DFT-r2SCAN run on NbTaSc₂O₈ (Pnc2, #30) finished: cell length a = 5.028 Å, cell length b = 4.534 Å, c-axis lattice parameter = 12.20 Å, theoretical density = 5.875 g/cm3, mean nearest-neighbour distance = 1.967 Å, minimum first-shell distance around Nb = 1.891 Å
WC run on GaCuSiTe₄ (I4̄, #82), constrained to the CuInSiTe₄ lattice (remark: doubtful) finished: hole conductivity effective mass (directional harmonic mean) = 0.417 m₀
DFT-HSE06 run on SiO2 (Cc) finished: calculated smallest valence-to-conduction band gap at the same k-point = 7.421 eV [experiment: SiO2 (P42/mnm): optical gap = 8.75 eV (single crystal, 290 K, optical absorption threshold)]
DFT-PBEsol run on Fe₂Sb₃ (R3̄c, #167) finished: cell length a = 6.366 Å, c-axis lattice parameter = 16.03 Å, theoretical density = 8.448 g/cm3, mean nearest-neighbour distance = 2.500 Å
rev-vdW-DF2+U run on C₁₂H₁₆NiO₂Te₈ (P1̄, #2) finished: electronic density of states near the Fermi level (within about 0.4 eV) = 0.164 states/eV per atom
DFT-PBEsol run on B₇N₃P₃As (Imm2, #44) finished: V/N = 9.2 A^3/atom
HSE06+D3(BJ) run on Tl2O (R-3m), +1.5% uniaxial strain along [11-20] finished: calculated band gap = 0.98 eV
DFT-PBEsol run on Zn₃Hf₂Zr (P4/mmm, #123), constrained to the ZrTi₂Zn₃ lattice finished: electronic density of states near the Fermi level (within about 0.2 eV) = 0.212 states/eV per atom